At the r2SCAN+rVV10 level, tetragonal Ca₂Ga₂SiO₆(OH)₂ (I-42m) shows a density of 3.57 g/cm³, an energy above competing phases of 8 meV/atom and a cohesive energy of 5.37 eV/atom. At the r2SCAN meta-GGA level, tetragonal intermetallic HfNbIr₃Zn (P4/nmm) shows a computed band gap of 0.00 eV. At the r2SCAN meta-GGA level, monoclinic lithium gallium tin fluoride LiGaSnF₆ (Cm) shows a formation energy of -2.76 eV per atom. According to r2SCAN meta-GGA, Ba3Pd2O7 (I4/mmm) has a shear modulus of 55 GPa and a Young's modulus of 144 GPa. At the r2SCAN+rVV10 level, orthorhombic Li₂GeSe₂S (Cmc2₁) shows a volume of 22.3 Å³ per atom. At the r2SCAN meta-GGA level, SrEuPt2P2 (P-3m1) shows a density of 8.98 g/cm³, an energy above competing phases of 7 meV/atom, a cohesive energy of 4.98 eV/atom and a states at Fermi level of 0.74 per eV per atom. According to r2SCANh, monoclinic manganese chromate (P2/c) has a net magnetic moment of 0.00 μB per atom. Measurements on Mn0.5Cr0.5O2 (alloy, orthorhombically distorted rutile, CaCl2 type, Pnnm) find a saturation moment per atom of 0.107 μB. At the r2SCAN+rVV10 level, Hf3WN (Cmcm) shows a computed band gap of 0.00 eV. According to PBE force theorem, mean field, cubic iron cobalt phosphide FeCoP (F-43m) (transition: Curie) has a mean-field Curie temperature by the force theorem of 1051 K. At the r2SCAN meta-GGA level, monoclinic potassium copper gold fluoride K₃Cu₃AuF₁₂ (C2/c) shows a formation energy of -2.10 eV per atom. At the r2SCAN+rVV10 level, orthorhombic CsCrICl₂ (Pnma) shows a largest atomic moment of 3.37 μB, a magnetisation of 0.00 T and a lead of parallel spins over the best other order of -60 meV per magnetic atom. At the r2SCAN meta-GGA level, tetragonal intermetallic Mg₂Mn₃Pt₅ (P4/m) shows a formation energy of -0.81 eV per atom. At the r2SCAN meta-GGA level, rutile germanium dioxide shows a Debye mean of the sound speeds of 5.33 km/s, a highest sound speed in any direction of 9.71 km/s, a lowest sound speed in any direction of 3.39 km/s, an acoustic impedance of a polycrystal of 52.9 MRayl and a least lattice thermal conductivity at 300 K by Cahill's model of 1.61 W/(m K). According to r2SCAN meta-GGA, Lu4O5S (P2/m) has a volume of 14.8 Å³ per atom. At the r2SCAN meta-GGA level, orthorhombic barium palladium platinum boride Ba₂PdPt₂B₂ (Cmcm) shows a volume of 18.7 Å³ per atom. At the r2SCAN meta-GGA level, CuMnF5 (C2/c) shows a largest atomic moment of 3.20 μB, a magnetisation of 0.38 T and a lead of parallel spins over the best other order of -46 meV per magnetic atom. According to r2SCAN meta-GGA, tetragonal actinium cadmium indium oxide AcCdInO₄ (P4₁22) has a net magnetic moment of 0.00 μB per atom. According to r2SCAN meta-GGA, monoclinic OsAsTe (P2₁/c) (no spin) has a volume of 20.1 Å³ per atom. At the r2SCAN+rVV10 level, monoclinic C₇H₂NBr₃ (P2₁/m) shows a net magnetic moment of 0.00 μB per atom. According to r2SCAN+rVV10, hexagonal tantalum carbide (P6₃/mmc) has a formation energy of -0.37 eV per atom. Measurements on TaC (Fm-3m) find a formation enthalpy of -34.6 kcal/mol (298 K). According to HSE06 hybrid DFT, SrTiN2 (P4/nmm) has a computed least direct gap of 1.99 eV, a density of 4.72 g/cm³ and an energy above competing phases of -147 meV/atom. In experiments on it, the band gap is 1.63 eV (polycrystal, optical absorption edge). At the HSE06 hybrid DFT level, monoclinic vanadium pentoxide (C2/m) shows a computed least direct gap of 3.95 eV. Measurements on V2O5 (Pmmn) find a smallest direct gap of 2.3 eV (powder, diffuse reflectance). At the HSE06 hybrid DFT level, tetragonal copper gallium diselenide (P-4m2) shows a net magnetic moment of 0.00 μB per atom. At the r2SCAN+rVV10 level, monoclinic PdTeBr₆ (C2/c) shows a net magnetic moment of 0.00 μB per atom.